Computed values

compound	space group	system	method	remark	result	lab value
TiMo6	Fmmm	-0.8% biaxial strain in the (010) plane	DFT-PBEsol	-	cell parameter a 3.101 Å; b lattice parameter 4.494 Å; lattice constant c 30.59 Å; ρ 9.718 g cm⁻³; mean NN distance 2.673 Å; shortest Mo–neighbor distance in the first coordination shell 2.665 Å	-
Cd₂TeSe	Cm	-1.5% [010] uniaxial strain	DFT-r2SCAN	-	cell parameter a 16.66 Å; b lattice parameter 4.433 Å; lattice constant c 7.805 Å; ρ 5.622 g cm⁻³; mean NN distance 2.708 Å; shortest Cd–neighbor distance in the first coordination shell 2.662 Å	-
ZnSnO2	P4mm	-	rev-vdW-DF2	-	cell parameter a 3.882 Å; lattice constant c 4.582 Å; ρ 5.197 g cm⁻³; mean NN distance 2.072 Å	-
MnFeNi₆	Fm3̄m	-	DFT-PBEsol	-	cell parameter a 7.000 Å; ρ 8.963 g cm⁻³; mean NN distance 2.475 Å	-
Li₂TeO₃	Cc	+0.5% biaxial strain parallel to (100)	DFT (LDA)	-	cell parameter a 5.410 Å; b lattice parameter 9.297 Å; lattice constant c 6.150 Å; ρ 4.445 g cm⁻³; mean NN distance 1.912 Å; shortest O–neighbor distance in the first coordination shell 1.887 Å	-
Li₄BiCo₃O₈	C2/m	-	PBE+U	-	cell parameter a 10.48 Å; b lattice parameter 6.111 Å; lattice constant c 6.075 Å; ∠(a, c) of the conventional cell 124.6 deg	-
InGa₂AlO₆	R3	+0.5% biaxial strain parallel to (0001)	DFT-PBE	-	cell parameter a 5.158 Å; lattice constant c 13.77 Å; ρ 5.923 g cm⁻³; mean NN distance 1.961 Å; shortest Al–neighbor distance in the first coordination shell 1.939 Å; d_max from Al to its first coordination shell 1.966 Å	-
SnO₂	P6₂22	-	DFT-PBE	-	cell parameter a 6.033 Å; lattice constant c 6.648 Å; ρ 3.583 g cm⁻³; mean NN distance 1.951 Å; closest interatomic contact involving tin 1.951 Å	SnO2 (cassiterite, P42/mnm): density 6.9 g/cm³ (average for mineral)
HfRhGe	P6̄2m	-2% biaxial strain parallel to (0001)	DFT-r2SCAN	-	cell parameter a 6.438 Å; lattice constant c 4.000 Å; ρ 12.29 g cm⁻³; mean NN distance 2.579 Å; shortest Hf–neighbor distance in the first coordination shell 2.767 Å; d_max from Hf to its first coordination shell 3.313 Å	unstrained HfRhGe (P-62m): a = 6.591, c = 3.882 Å (X-ray powder diffraction)
PtPdSi₂	P2₁/m	-	DFT-PBE	-	cell parameter a 5.617 Å; b lattice parameter 3.586 Å; lattice constant c 6.046 Å; ρ 9.754 g cm⁻³; mean NN distance 2.445 Å; ∠(a, c) of the conventional cell 90.15 deg	-
Ti₂S₃Se	P3m1	+1.5% biaxial strain parallel to (0001)	rev-vdW-DF2	-	cell parameter a 3.466 Å; lattice constant c 11.43 Å; ρ 3.783 g cm⁻³; mean NN distance 2.451 Å; shortest Ti–neighbor distance in the first coordination shell 2.409 Å; d_max from Ti to its first coordination shell 2.572 Å	-
BiTeCl	P6₃mc	-1% biaxial strain parallel to (0001)	PBE+D3(BJ)	-	cell parameter a 4.202 Å; lattice constant c 12.59 Å; ρ 6.417 g cm⁻³; mean NN distance 2.985 Å; shortest Bi–neighbor distance in the first coordination shell 2.972 Å; d_max from Bi to its first coordination shell 3.011 Å	unstrained BiTeCl (P63mc): a = 4.241 Å
Ga3Al3N2P4	Cm	-1.6% biaxial strain in the (010) plane	DFT (LDA)	-	cell parameter a 13.12 Å; b lattice parameter 3.649 Å; lattice constant c 8.480 Å; ρ 3.765 g cm⁻³; mean NN distance 2.079 Å; shortest P–neighbor distance in the first coordination shell 2.237 Å	-
PtMn	P4/mmm	-	DFT-PBEsol	doubtful: the run may have ended in a false, metastable or unconverged electronic or spin state	cell parameter a 2.741 Å; lattice constant c 3.698 Å; ρ 14.94 g cm⁻³; mean NN distance 2.679 Å	a = 2.83 Å (β', CuAu I type (L1_0), primitive tetragonal cell)
TaTiRu₃Co₃	P4mm	-3% biaxial strain parallel to (001)	DFT-r2SCAN	-	cell parameter a 3.612 Å; lattice constant c 7.727 Å; ρ 11.67 g cm⁻³; mean NN distance 2.545 Å; shortest Co–neighbor distance in the first coordination shell 2.529 Å; d_max from Co to its first coordination shell 2.683 Å	-
wurtzite CdS	P63mc	-	DFT-PBE	-	cell parameter a 4.200 Å; lattice constant c 6.836 Å; ρ 4.594 g cm⁻³; mean NN distance 2.568 Å; shortest Cd–neighbor distance in the first coordination shell 2.568 Å; d_max from Cd to its first coordination shell 2.574 Å	a = 4.136, c = 6.714 Å, density 4.83 g/cm³ (wurtzite)
Ga2Al2SbAs3	R3m	-	DFT-PBEsol	-	cell parameter a 8.191 Å; lattice constant c 20.06 Å; ρ 4.615 g cm⁻³; mean NN distance 2.492 Å; shortest Ga–neighbor distance in the first coordination shell 2.480 Å; d_max from Ga to its first coordination shell 2.590 Å	-
Cs₂AgSbI₆	P4/mmm	-0.75% [110] uniaxial strain	DFT-PBE	-	cell parameter a 6.044 Å; lattice constant c 12.45 Å; ρ 4.590 g cm⁻³; mean NN distance 3.222 Å; shortest Cs–neighbor distance in the first coordination shell 4.026 Å; d_max from Cs to its first coordination shell 4.332 Å	-
Pb₂ZrTiO₆	I4mm	-0.8% biaxial strain parallel to (001)	DFT-r2SCAN	-	cell parameter a 5.647 Å; ρ 7.969 g cm⁻³; mean NN distance 2.045 Å	-
ZnGeN₂	R3m	-1.6% biaxial strain parallel to (0001)	DFT (LDA)	-	cell parameter a 3.107 Å; lattice constant c 15.74 Å; ρ 6.287 g cm⁻³; mean NN distance 1.848 Å; shortest Ge–neighbor distance in the first coordination shell 1.764 Å; d_max from Ge to its first coordination shell 1.935 Å	-
Hf2SnSiO8	I-4m2	-	DFT-PBEsol	-	cell parameter a 6.711 Å; lattice constant c 6.367 Å; ρ 7.316 g cm⁻³; mean NN distance 1.842 Å	-
LaBiAl₂O₆	I4̄2m	-1.5% biaxial strain parallel to (001)	DFT-PBE	-	cell parameter a 5.290 Å; lattice constant c 7.787 Å; ρ 7.587 g cm⁻³; mean NN distance 2.026 Å; shortest Bi–neighbor distance in the first coordination shell 2.473 Å; d_max from Bi to its first coordination shell 2.942 Å	-
HfTi₄C₂N₃	Imm2	-	DFT-PBE	-	cell parameter a 3.087 Å; b lattice parameter 4.340 Å; lattice constant c 15.41 Å; ρ 7.014 g cm⁻³; mean NN distance 2.144 Å; shortest Ti–neighbor distance in the first coordination shell 2.109 Å	-
BaTi₃O₆	R32	-	DFT-PBEsol	-	cell parameter a 5.430 Å; lattice constant c 13.70 Å; ρ 5.366 g cm⁻³; mean NN distance 2.006 Å	-